Calculated properties

Task: estimate the PBEsol result for AuNbZr2(110) surface (P4/mmm) (9.7 Å thick film).
Answer: work function Φ 4.13 eV

Task: estimate the HSE06 result for Al2ZnNi3(110) surface (P4/mmm) (6.1 Å thick film).
Answer: work function Φ 4.82 eV

Q: What does PBEsol give for NiCo(10-11) surface (R-3m) (8.5 Å thick film)?
A: The work function Φ is 4.91 eV.

Task: estimate the PBEsol result for Ge4C(11-20) surface (R-3m) (7.4 Å thick film).
Answer: work function Φ 4.61 eV

Q: What does r2SCAN give for Sn2Ga3PtCa3(10-10) surface (P-62m) (6.2 Å thick film)?
A: The work function Φ is 3.59 eV.

Q: What does HSE06 give for Pt6IrFe(100) surface (I4/mmm) (5.8 Å thick film) (remark: doubtful)?
A: The work function Φ is 5.36 eV.

Q: What does BEEF-vdW give for the (10-10) surface of La3RhNi2Sn3 (P-62m) (12.8 Å film)?
A: The work function Φ is 2.97 eV.

Task: estimate the PBEsol result for PtSn4-type Sn4Ir(010) surface (5.7 Å thick film).
Answer: work function Φ 4.21 eV

Task: estimate the PBEsol result for Al6AuLa2Ge4(10-11) surface (R-3m) (7.3 Å thick film).
Answer: work function Φ 3.55 eV

Task: estimate the HSE06 result for the (100) surface of CuZn2Al (Pmmn) (8.6 Å film).
Answer: work function Φ 4.46 eV

Q: What does optB88-vdW give for the (110) surface of Fe4Pd5 (I4/mmm) (11.3 Å film)?
A: The work function Φ is 4.51 eV.

Task: estimate the rev-vdW-DF2 result for CuBa(11-20) surface (R-3m) (8.7 Å thick film).
Answer: work function Φ 2.66 eV
Experimentally, CuBa (P63/mmc) has a work function of 2.5 eV.

Q: What does HSE06+D3(BJ) give for a sheet of PoSbBr (P3m1) (4 monolayers) (remark: doubtful)?
A: The work function Φ is 6.81 eV.

Q: What does r2SCAN give for GaPt2Mg4Si(11-20) surface (P-6m2) (6.5 Å thick film)?
A: The work function Φ is 4.11 eV.

Q: What does LDA give for the (110) surface of WRh4Pt4 (I4/mmm) (11.5 Å film)?
A: The work function Φ is 5.21 eV.

Task: estimate the r2SCAN result for Co2VSi3(11-20) surface (R3m) (7.5 Å thick film).
Answer: work function Φ 4.74 eV